Simulation summary

PBEsol gives CdS [P3m1] a mean atomic volume of 24.8 Å3/atom. In the lab, CdS (F-43m) shows a volume of 24.81 Å³/atom (diffraction).
revTPSS predicts that Na<sub>2</sub>LiWO<sub>3</sub>F<sub>3</sub> [R3] (remark: doubtful: it includes the strain energy of another functional's geometry) has a ΔE<sub>f</sub> of -2.45 eV per atom.
HSE06+D3 predicts that ZrS<sub>2</sub>O<sub>6</sub> [P-3m1] (using the ZrSe<sub>2</sub>O<sub>6</sub> cell parameters) (remark: doubtful: it relaxed to a cell whose proportions differ from the given one's by over 8%) has a computed min. direct gap of 4.562 eV.
PBEsol gives MgZrCo<sub>2</sub> [Fm-3m] a N(E) within ~0.2 eV of E<sub>F</sub> of 0.412 states/eV per atom and an average v<sub>F</sub> of 3.416 10⁵ m/s.
MACE-MPA-0 (machine-learned potential) gives Y<sub>3</sub>Sc<sub>2</sub>AlN<sub>6</sub> [Pmm2] a ΔE<sub>f</sub> of -1.57 eV per atom.
PBEsol predicts that Ca<sub>3</sub>PdGa<sub>3</sub>Ge<sub>2</sub> [P-62m] (+3% (0001) biaxial strain) has a computed band-gap energy of 0.00 eV.
PBEsol predicts that SrCaFeGeO<sub>6</sub> [I-4m2] (remark: doubtful) has a DOS spin polarization near E<sub>F</sub> of -39.79 %.
r2SCAN gives VAu<sub>2</sub> [Cmcm] (+3.6% (010) biaxial strain) a N(E) within ~0.4 eV of E<sub>F</sub> of 0.529 states/eV per atom.
BEEF-vdW predicts that Ta<sub>3</sub>V<sub>2</sub>CN<sub>4</sub> [P3m1] has a mean atomic volume of 10.3 Å3/atom.
PBEsol gives SrBi2PbO6 [R3] an onset of the high-absorption region (α ≥ 10/μm) of 1.991 eV, a R at 589 nm of 24.13 %, a refractive index at 589 nm of 2.841, an extinction coefficient at 589 nm of 0.472, a refractive index at 193 nm of 1.688 and an extinction coefficient at 193 nm of 1.583.
B1WC predicts that LiNbO3-type ZnTiO<sub>3</sub> (shear strain of +2.25% between the [0001] and [1-100] directions) has a computed band-gap energy of 4.41 eV. As measured, unstrained ZnTiO3 (R-3) has a band gap of 3.1 eV.
r2SCAN gives Sc<sub>2</sub>C [P-3m1] (-2.25% (0001) biaxial strain) an out-of-plane strain normal to (0001) of 0.416 %.
HSEsol gives Ag<sub>2</sub>LiSbS<sub>4</sub> [I-42m] a computed band-gap energy of 1.64 eV.
TPSS gives TiPdHg2 [P4/mmm] (remark: not the ground state) a magnetic moment of 0.42 Bohr magnetons per atom.
HSE06 predicts that NbAl5 [R32] has a mean atomic volume of 16.2 Å3/atom.
PBEsol gives Y<sub>2</sub>FeAu [P4/mmm] (-0.75% (001) biaxial strain) an out-of-plane strain normal to (001) of 0.586 %.
vdW-DF-cx predicts that Rh<sub>3</sub>Ni<sub>7</sub> [C2/m] has a magnetic moment of 0.59 Bohr magnetons per atom.
MS-B86bl gives Ti<sub>3</sub>SiO [Pm-3m] a N(E) within ~0.2 eV of E<sub>F</sub> of 1.367 states/eV per atom.
LDA predicts that SbN<sub>2</sub>F<sub>5</sub> [Immm] (remark: doubtful) has a harmonic mean of the directional hole effective masses of 6.371 m₀.
PET-MAD-S 1.6+D3(BJ) (machine-learned potential) gives Fr<sub>3</sub>HCl<sub>2</sub> [P-3m1] (remark: without LO-TO splitting) a maximum zone-center phonon frequency (no LO-TO splitting) of 469 1/cm.
optB88-vdW predicts that LiZnGe [P6<sub>3</sub>/mmc] has a mean atomic volume of 16.8 Å3/atom. Measurements on LiZnGe (P-6m2) find a volume of 16.49 Å³/atom (diffraction).
r2SCAN predicts that MnGaGe [P4/nmm] (-1% biaxial strain in the (001) plane) has a N(E) within ~0.2 eV of E<sub>F</sub> of 0.350 states/eV per atom, a DOS spin polarization near E<sub>F</sub> of 51.41 % and a maximum local spin moment of 2.542 Bohr magnetons. When unstrained MnGaGe (Cu2Sb type, P4/nmm) is measured, the ordered moment is 1.66 μB (for Mn, M(I) site).
TM gives Sc<sub>2</sub>FeAg [P4/mmm] (remark: doubtful: it includes the strain energy of another functional's geometry) a ΔE<sub>f</sub> of -0.17 eV per atom.
r2SCAN predicts that ZnS [P4<sub>2</sub>/mnm] has a C<sub>11</sub> of 75.07 GPa, a C<sub>12</sub> of 76.30 GPa, a C<sub>13</sub> of 56.04 GPa, a C<sub>33</sub> of 143.3 GPa and a C<sub>44</sub> of 28.15 GPa.